Computed values

crystal  symmetry  system  functional  remark  result  measured
Ti3Nb3Al2C4  P3m1  -1% axial strain in the [11-20] direction  GGA-PBEsol  -  computed band gap 0.0 eV  -
CsCl-type AgLa  Pm-3m  -  r²SCAN  without LO-TO splitting  top optical phonon 97 cm⁻¹  -
CsTlF3  Fm-3m  +1.6% biaxial strain parallel to (110), zero out-of-plane strain  GGA-PBE  -  energy relative to the unstrained cell 1.285 meV/atom; mean in-plane stress, positive in tension 0.902 GPa  -
PtNiGeSi  Pm  -  r²SCAN  -  density of states within about 0.2 eV of the Fermi level 0.269 states/eV per atom  -
MnCoNi6  Pmm2  -1% axial strain in the [010] direction  GGA-PBEsol  -  volume 11 Å³ per atom  -
HfTi3O8  Immm  -  LDA (VWN)  -  computed band gap 1.9 eV  -
hcp Ir  P6_3/mmc  under an applied pressure of 5 GPa  LDA  -  volume 14 Å³ per atom  Ir (Fm-3m) at ambient pressure: volume = 14.15 Å³/atom (diffraction)
Al8P7Sb  R3m  -  LDA  -  computed band gap 0.0 eV  -
Si7Ge  P-43m  -  SevenNet-l3i5 (machine-learned potential)  -  volume 21 Å³ per atom  -
Mn5C2  C2/c  +3% biaxial strain parallel to (001), zero out-of-plane strain  MACE-MPA-0 (machine-learned potential)  -  energy relative to the unstrained cell 21.90 meV/atom; mean in-plane stress, positive in tension 11.71 GPa  -
TiSe2  -  2D sheet  LDA+SOC  -  density of states within about 0.2 eV of the Fermi level 0.295 states/eV per atom  -
C  Fd-3m  -1.5% strain along [110], no Poisson relaxation  GGA-PBEsol  -  static permittivity 6  unstrained C (diamond, Fd-3m): static permittivity = 5.7 (CVD)
Mn3Co3Sn2  P-4m2  (001) plane strained biaxially by -2.4%  GGA-PBE  -  density of states within about 0.2 eV of the Fermi level 0.994 states/eV per atom; spin polarisation near the Fermi level -53.42 %; largest spin moment on one atom 3.102 μB  -
SnGe2SiO8  Imm2  -  GGA-PBEsol  -  energy of formation -1.9 eV per atom  -
CdTe  -  +2.4% axial strain in the [001] direction  AM05  -  volume 35 Å³ per atom  unstrained CdTe (F-43m): volume = 34.01 Å³/atom (diffraction)
Pr2CdTiO6  Fm-3m  -  PBEsol+U  -  density of states at the Fermi level 2.389 states/eV per atom; spin polarisation near the Fermi level 99.26 %; largest spin moment on one atom 1.920 μB  -
Ga2AlP2Sb  Imm2  -  GGA-PBEsol  -  density 4.244 g/cm³; mean distance to the nearest neighbour 2.425 Å; lattice constant a 4.011 Å; lattice constant b 4.013 Å; lattice constant c 17.03 Å; mean distance from the P site to its 4 nearest neighbours 2.396 Å  -
BiCoS3  P4mm  -  rev-vdW-DF2  -  density 6.107 g/cm³; mean distance to the nearest neighbour 2.315 Å; lattice constant a 4.263 Å; lattice constant c 5.448 Å; mean distance from the Bi site to its 4 nearest neighbours 2.798 Å  -
Hf3Si3N8  R3  -  GGA-PBE  doubtful  hole mass (harmonic mean over directions) 1.997 m_e  -
Mg2CrSO8  Amm2  -  CHGNet 0.3.0 (machine-learned potential)  -  bulk modulus 49 GPa  -
rock-salt BaSe  Fm-3m  at 1 GPa  PBE+D3(BJ)  -  mean electron mass 0.39 electron masses  -
Hg6SSe2Te3  P3m1  -  GGA-PBEsol  -  energy of formation -0.1 eV per atom  -
VNbO4  Cmmm  -  GGA-PBEsol  -  density of states within about 0.2 eV of the Fermi level 0.564 states/eV per atom; spin polarisation near the Fermi level 82.63 %; largest spin moment on one atom 1.482 μB  -
TcO2  Fm-3m  -  GGA-PBE  -  density of states within about 0.2 eV of the Fermi level 1.329 states/eV per atom; mean Fermi velocity 1.682 10⁵ m/s; energy relative to the P21/c structure 336.0 meV/atom  -